Calculated properties

Compound; Symmetry; System; Method; Remark; Result; experimental value
Sn2GeSi; Pmm2; -1.5% uniaxial strain along [010]; BLYP; -; calculated Eg 0.0 eV; -
C2 Ga1 Mo2 Ti1; P6_3/mmc, hexagonal; -; r²SCAN; -; formation enthalpy -0.5 eV atom⁻¹; -
P1 Se4 Y1; P-1, triclinic; -; MACE-MPA-0+D3(BJ) (machine-learned potential); -; volume 26 Å³/atom; -
Al3 As3 Ga1 Sb1; R3m, rhombohedral; under uniaxial strain of -3.6% in the [1-100] direction, other dimensions fixed; HSE; -; "calculated smallest direct gap 1.327 eV; E(ε) − E(0) 13.64 meV/atom; axial stress under uniaxial loading (tensile positive) -5.076 GPa"; -
Hg1 Mg1 Te2; P-4m2, tetragonal; (001) biaxial strain, ε = -0.5%; GGA-PBEsol; -; "E(ε) − E(0) 0.199 meV/atom; average in-plane normal stress (+ tensile, − compressive) -0.189 GPa"; -
B2 Ga1 P3; P3m1, trigonal; +1.6% biaxial strain in (0001), no Poisson relaxation; PET-MAD-S 1.6 (machine-learned potential); -; "E(ε) − E(0) 6.636 meV/atom; average in-plane normal stress (+ tensile, − compressive) 4.503 GPa"; -
K2Tl3InBr6; C2; +0.5% biaxial strain in the (001) plane; r²SCAN; -; calculated Eg 2.8 eV; -
Y1 Zn4 Zr1; F-43m, cubic; with the lattice vectors of YZrAl4; r²SCAN; -; density of states within about 0.2 eV of the Fermi energy 1.190 states/eV per atom; -
Ni2 Si2 Sr1; I4/mmm, tetragonal; (001) biaxial strain, ε = -2.4%; MS0; -; volume 16 Å³/atom; -
S2 Sc2 Se1; R-3m, rhombohedral; -; r2SCAN+D3(BJ); -; formation enthalpy -2.1 eV atom⁻¹; -
As2 Nb1; C2/m, monoclinic; (100) biaxial strain, ε = -1.5%; r²SCAN; -; volume 18 Å³/atom; unstrained As2 Nb1 (C2/m): volume 18.01 Å³/atom (295 K, diffraction)
YNiSi; P4/nmm; -; HSE; -; formation enthalpy -0.8 eV atom⁻¹; -
Al1 In3 P2 Sb2; P3m1, trigonal; -; r²SCAN; -; lowest zone-centre optic mode frequency (negative when imaginary) 33.09 cm^-1; -
Al1 As1 Ga1 N1; P222_1, orthorhombic; -; rSCAN; doubtful: the average over energy may be far from the value at the Fermi level itself, and can even change the other way; density of states within about 0.2 eV of the Fermi energy 0.148 states/eV per atom; -
Nb1 Pt1 Rh1 Zn1; I-4m2, tetragonal; -; GGA-PBEsol; -; "lowest zone-centre optic mode frequency (negative when imaginary) 138.4 cm^-1; phonon resistivity ρph perpendicular to c at room temperature 32.98 micro-ohm cm; c-axis resistivity due to electron-phonon scattering at room temperature 16.21 micro-ohm cm; λ 0.228; electron mean free path at room temperature 10.54 nm"; -
K1 La1 Pb1 Se1 Te2; Cmcm, orthorhombic; with the lattice vectors of PbLaAgSeTe2; GGA-PBEsol; -; calculated Eg 0.4 eV; -
Al2 C1 O1; P-4m2, tetragonal; -; GGA-PBEsol; -; electron effective mass m* 0.26 m_0; -
Al4 As1 Sb3; P3m1, trigonal; -; PET-OMAD-S (machine-learned potential); -; formation enthalpy -0.2 eV atom⁻¹; -
Al1 Cu4 Mg3; P4/mmm, tetragonal; with the lattice vectors of Mg3Rh4Al; r²SCAN; -; "phonon resistivity ρph perpendicular to c at room temperature 4.978 micro-ohm cm; c-axis resistivity due to electron-phonon scattering at room temperature 6.172 micro-ohm cm; λ 0.270; electron mean free path at room temperature 20.11 nm"; -
Al1 C1 Ta1 Zr1; P6_3mc, hexagonal; with the lattice vectors of TiTaAlC; r²SCAN; -; bulk resistivity at room temperature 13 micro-ohm cm; -
O4 S1 Sb4 Se1; Pm, monoclinic; -; DFT-LDA; -; orientationally averaged effective hole mass (harmonic average) 2.318 m_0; -
Cd1 Hg1 S2; I-42d, tetragonal; +1.5% biaxial strain in (100), no Poisson relaxation; Stillinger-Weber (force field); -; "E(ε) − E(0) 5.021 meV/atom; average in-plane normal stress (+ tensile, − compressive) 2.084 GPa"; -
Ag1 O4 Ru1; I-4, tetragonal; -; PBEsol+SOC; -; "density of states within about 0.2 eV of the Fermi energy 0.818 states/eV per atom; largest atomic spin magnetic moment 0.283 μ_B; magnitude of the largest atomic orbital magnetic moment 0.014 μ_B"; -
Ge3 Sn2; R3m, rhombohedral; -; rev-vdW-DF2; -; volume 29 Å³/atom; -
Hf1 S4 Ti1; C2/c, monoclinic; -; HSE; -; calculated Eg 1.2 eV; -
Be1 Se2 Te2 Zn3; Pmm2, orthorhombic; P = 4.5 GPa; r²SCAN; without LO-TO splitting; highest optical phonon frequency at Γ 507 cm^-1; -
Al1 As3 In4 Sb2; R3m, rhombohedral; (0001) biaxial strain, ε = +1.5%; r2SCAN+rVV10+SOC; -; density of states within about 0.2 eV of the Fermi energy 0.020 states/eV per atom; -
Mg3 Se3 Te1 Zn1; Cm, monoclinic; -; HSE; -; "ρ_calc 3.837 g/cm3; average nearest-neighbor distance ⟨dNN⟩ 2.554 angstrom; a 15.71 angstrom; cell parameter along the b axis 4.251 angstrom; c-axis length 7.384 angstrom; conventional-cell β 118.0 deg"; -
1T-PtTe2; -; uniaxially strained by -1% along [11-20]; r2SCAN+SOC; -; volume 26 Å³/atom; unstrained PtTe2 (P-3m1): volume 24.43 Å³/atom (diffraction)
1T-TaS2; P-3m1, trigonal; +2.4% biaxial strain in (0001), no Poisson relaxation; HSE06+D3(BJ); without LO-TO splitting; highest optical phonon frequency at Γ 389 cm^-1; unstrained TaS2 (2H, P63/mmc): highest zone-centre phonon 400 cm⁻¹ (Raman spectroscopy)
SnGeO4; I-4m2; -; GGA-PBEsol; -; lowest zone-centre optic mode frequency (negative when imaginary) 142.5 cm^-1; -
Cu4 Te4 Ti1; I-42m, tetragonal; -; PET-OMAD-S (machine-learned potential); -; B0 59 GPa; -